Simulation summary

compound & space group & case & functional & mean atomic volume [Å^3/atom] & experimental value \\
\hline
Li5H4F & R-3m & - & r²SCAN+D3(BJ) & 7.7 & - \\
TaMoPt2Al4 & Pmmm & - & HSE06 & 15.2 & - \\
Cs4H4TeS3 & Cm & - & HSE06 & 30.5 & - \\
Cd2MgS3 & P3m1 & - & MACE-MPA-0 (machine-learned potential) & 25.2 & - \\
BaZnO2 & R-3m & at 3 GPa & PET-OMAD-S (machine-learned potential) & 20.7 & BaZnO2 (P3121) at ambient pressure: volume 17.00 Å³/atom (diffraction) \\
PoGa2S4 & I4/m & +1.2% biaxial strain in the (001) plane & PBEsol & 24.0 & - \\
monoclinic Cu2SiS3 & Cc & -1.5% biaxial strain in the (001) plane & CHGNet 0.3.0 (machine-learned potential) & 17.6 & - \\
SnNaP & P63mc & - & PBEsol+D3(BJ) & 24.1 & - \\